Computed values

- NdCuSn (P63mc): r²SCAN (remark: metallic, and in good metals electrons carry most of the heat) B/G ratio 1.63, longitudinal elastic wave velocity (v_l) 4.23 km s⁻¹, speed of sound (transverse waves) 2.46 km s⁻¹, mean sound velocity v_m 2.73 km s⁻¹, Debye temp. 285 K, minimum lattice thermal conductivity κ_min 0.63 W/m-K
- praseodymium aluminum silicide (PrAlSi2) (P-3m1): r²SCAN interband part of Im ε(ω) at a photon energy of 0.5 eV 53, interband part of Im ε(ω) at a photon energy of 0.75 eV 20, interband part of Im ε(ω) at a photon energy of 1 eV 15, interband part of Im ε(ω) at a photon energy of 1.25 eV 18, interband part of Im ε(ω) at a photon energy of 1.5 eV 17, interband part of Im ε(ω) at a photon energy of 2 eV 23
- Mg-Ga-Sn compound Mg5GaSn4 (P4/mmm): r²SCAN formation energy -0.08 eV atom⁻¹
- wurtzite GaN (P63mc): r²SCAN N quadrupolar coupling magnitude 0.040 MHz, highest zero-field quadrupole resonance frequency of the N nuclei 0.030 MHz; vs lab value: GaN (P63mc): quadrupole coupling 0.0241 MHz (for N, for ¹⁴N, at 296 K, on a film)